crystal & symmetry & system & lab value & functional & remark & result \\
\hline
HfTiS₂Se₂ & P2/m & neutral Se vacancy (V_Se), 24-atom supercell, referenced to the pure elements & - & LDA & doubtful: it includes the strain energy of another functional's geometry & E_form 2.6 eV \\
TaWReS₆ & - & substitutional Cl on the S site (Cl_S) (next to 1 Re and 2 W) in a sheet, 1 out of 30 & - & r2SCAN+rVV10 & doubtful & conduction band minimum below the vacuum level 4.5 eV \\
Cd₂HgSSe₂ & P3m1 & - & - & LDA & - & ΔHf -0.5 eV atom⁻¹ \\
AlCl₃ & - & sheet & - & GGA-PBEsol & - & conduction band minimum below the vacuum level 2.3 eV \\
Cs₂GeBr₆ & Fm3̄m & - & - & LDA & - & CBM effective mass 0.45 m_0 \\
Ca₃YHf₂As₆ & C2/m & neutral Hf vacancy (V_Hf), 36 atoms per supercell & - & vdW-DF-cx & - & average DOS within approximately ±0.4 eV of the Fermi level 0.470 states/eV per atom \\
Mo₃Se₃STe₂ & Cm & - & - & rVV10 & doubtful & CBM effective mass 0.70 m_0 \\
Ni₄Zn₃Ge(100) surface & I4/mmm & slab thickness = 3.8 Å & - & MACE-MPA-0 (machine-learned potential) & - & surface energy γ 1.3 J/m² \\
Ti₆ZnAs₂(101̄0) surface & P6̄2m & slab thickness = 5.9 Å & - & r²SCAN & - & nearest-neighbor distance averaged over all atoms 2.574 angstrom; slab thickness d between the centres of the outermost atoms 4.222 angstrom; separation of the closest pair of atoms 2.532 angstrom \\
Au₃Sb₂ & R3̄m & - & - & HSE06 & - & average DOS within approximately ±0.4 eV of the Fermi level 0.384 states/eV per atom \\
rock-salt GaTe & Fm-3m & - & - & TM & doubtful & average DOS within approximately ±0.4 eV of the Fermi level 0.472 states/eV per atom \\
SnSi₆ & C2/m & neutral Sn vacancy (V_Sn), supercell of 42 atoms, under tin-rich conditions & - & LDA & doubtful: it includes the strain energy of another functional's geometry & E_form 2.6 eV \\
K₂CdSbH(100) surface & P2₁/m & slab thickness = 14.1 Å & - & HSEsol & - & conduction band minimum below the vacuum level 1.0 eV \\
TaPt(110) surface & P4/mmm & slab thickness = 9.9 Å & - & r²SCAN & - & average DOS within approximately ±0.2 eV of the Fermi level 0.706 states/eV per atom \\
WMo₃C₄ & Pmn2₁ & neutral Mo vacancy (V_Mo) (site 3 of 3), 32 atoms per supercell & - & GGA-PBEsol & - & average DOS within approximately ±0.4 eV of the Fermi level 0.264 states/eV per atom \\
Zr₃SeTe₅ & P3m1 & neutral Te vacancy (V_Te) (site 5 of 5), 36 atoms per supercell & - & HISS & - & average DOS within approximately ±0.4 eV of the Fermi level 0.238 states/eV per atom \\
AgCuS6 & P-1 & neutral Ag-on-Cu antisite, 32-atom cell & - & optPBE-vdW & - & average DOS within approximately ±0.4 eV of the Fermi level 0.297 states/eV per atom \\
Cd₄OF₆ & P4₂/nmc & neutral Cd vacancy (V_Cd), 44 atoms per supercell & - & r²SCAN & - & avg. 1NN radial relaxation around the defect (+ outward, − inward) 0.208 angstrom; maximum atomic displacement in the host lattice 0.322 angstrom \\
TaCo2In & Fm-3m & - & - & PBEsol+SOC & - & magnetic moment per atom 0.5 μB/atom \\
MgZnV₂O₆ & Amm2 & - & - & CHGNet 0.3.0 (machine-learned potential) & - & highest Γ-point phonon frequency of the simulation cell 877.0 cm-1; enthalpy of mixing ΔH_mix from the Cmcm end members MgVO₃ and ZnVO₃ -1.416 meV atom⁻¹ \\
Ba₂WO₅ & Pnma & substitutional Sn on the W site (Sn_W), 1 out of 4 & - & r²SCAN & - & ΔE_sub 7.4 eV \\
InNbO4 & C2/m & Pb substituting for In, 1 in 6 & - & r²SCAN & - & total spin magnetic moment of the cell 1 μ_B; largest on-site spin moment 0.182 μ_B \\
Co₃B & I4̄2m & - & Co3B (orthorhombic, Pnma): density = 8.13 g/cm³ (theoretical density) & r²SCAN & - & ρ_calc 8.476 g/cc; nearest-neighbor distance averaged over all atoms 2.094 angstrom; length of lattice vector a 8.353 angstrom; lattice constant c 4.214 angstrom; average nearest-neighbor distance around Co (CN = 2) 2.103 angstrom \\
BiB₂O₄F & P3₂ & substitutional In on the B site (In_B) (next to 1 F and 3 O), 1 out of 6 & undoped BiB2O4F (P32): band gap = 4.43 eV (powder, 295 K, UV-Vis diffuse reflectance) & r2SCAN+D3(BJ) & - & calculated maximum gap around the Fermi energy 3.690 eV; calculated gap between the highest occupied and lowest unoccupied levels 3.690 eV \\